{"formula": "LiSn2As2", "sg": "R-3m", "xc": "HSE06+D3", "lattice constant a [Å]": 3.920, "lattice constant c [Å]": 24.517}
{"formula": "CaMg2Bi2", "sg": "P-3m1, #164", "expt.": "a = 4.724 Å (trigonal CaAl2Si2-type, 300 K, powder XRD)", "xc": "r2SCAN", "lattice constant a [Å]": 4.755, "lattice constant c [Å]": 7.704}
{"formula": "cubic indium phosphide", "sg": "F-43m, #216", "expt.": "a = 5.86 Å (single crystal, 300 K)", "xc": "MS2", "lattice constant a [Å]": 5.905}
{"formula": "zinc germanate (Zn2GeO4)", "sg": "R-3, #148", "expt.": "a = 14.27, c = 9.581 Å (diffraction)", "xc": "PBE", "lattice constant a [Å]": 14.458, "lattice constant c [Å]": 9.650}
{"formula": "full-Heusler Ru2TiSn", "xc": "HSE06", "lattice constant a [Å]": 6.223}
{"formula": "YSAG (yttrium scandium aluminum garnet)", "expt.": "a = 12.271 Å (garnet)", "xc": "PBE+D3", "lattice constant a [Å]": 12.339}
{"formula": "dinickel boride (Ni2B)", "sg": "I4/mcm, #140", "expt.": "a = 4.993, c = 4.249 Å (CuAl2 type)", "xc": "PBE0", "lattice constant a [Å]": 4.893, "lattice constant c [Å]": 4.253}
{"formula": "B2 ruthenium aluminide", "sg": "Pm-3m, #221", "expt.": "a = 2.992 Å (quoted from Fleischer et al.)", "xc": "r2SCAN+D4", "lattice constant a [Å]": 2.975}
{"formula": "δ3-molybdenum mononitride", "expt.": "a = 5.725, c = 5.608 Å (hexagonal, superstructure cell with doubled axes)", "xc": "vdW-DF-cx", "lattice constant a [Å]": 5.697, "lattice constant c [Å]": 5.639}
{"formula": "fluorite-type LaH2", "sg": "Fm-3m", "expt.": "a = 5.669 Å (X-ray powder camera)", "xc": "vdW-DF2", "lattice constant a [Å]": 5.774}
{"formula": "zincblende boron phosphide", "expt.": "a = 4.538 Å (zinc blende, single crystal, 100 K, single-crystal XRD)", "xc": "SCAN", "lattice constant a [Å]": 4.525}
{"formula": "perovskite neodymium scandate", "expt.": "a = 5.777, b = 8.007, c = 5.581 Å (diffraction, on the paper's own axes)", "xc": "r2SCAN+D4", "lattice constant a [Å]": 5.786, "lattice constant b [Å]": 8.000, "lattice constant c [Å]": 5.567}
{"formula": "Li", "sg": "Im-3m", "expt.": "a = 3.509 Å (bcc, 293 K)", "xc": "BEEF-vdW", "lattice constant a [Å]": 3.401}
{"formula": "SrCu2O2", "sg": "I41/amd, #141", "expt.": "a = 5.469, c = 9.826 Å (powder)", "xc": "r2SCAN+D4", "lattice constant a [Å]": 5.427, "lattice constant c [Å]": 9.791}
{"formula": "CsCl-type TlBr", "sg": "Pm-3m", "expt.": "a = 3.97 Å (cubic)", "xc": "B3LYP", "lattice constant a [Å]": 4.143}
{"formula": "B19 TiPt", "sg": "Pmma", "expt.": "a = 4.59 Å (powder, X-ray diffraction, on the paper's own axes)", "xc": "OFR2", "lattice constant a [Å]": 4.590, "lattice constant b [Å]": 2.745, "lattice constant c [Å]": 4.827}